When Cd incorporated on the Al sublattice (Cd_Al) (next to 11 Al and 4 Cu) in Al4AuCu in Cmme, orthorhombic (12.5% Cd substitution) is calculated with DFT-PBEsol, the near-Fermi-level density of states (DOS, window half-width ≈ 0.4 eV) is 0.385 states/eV per atom.
We ran DFT (LDA) on HgPt2Se3 in P-3m1, trigonal and found that its lattice parameter along the a axis is 7.329 Å and its unit cell dimension c is 5.179 Å. When it is measured, a = 7.348, c = 5.295 Å (powder X-ray diffraction).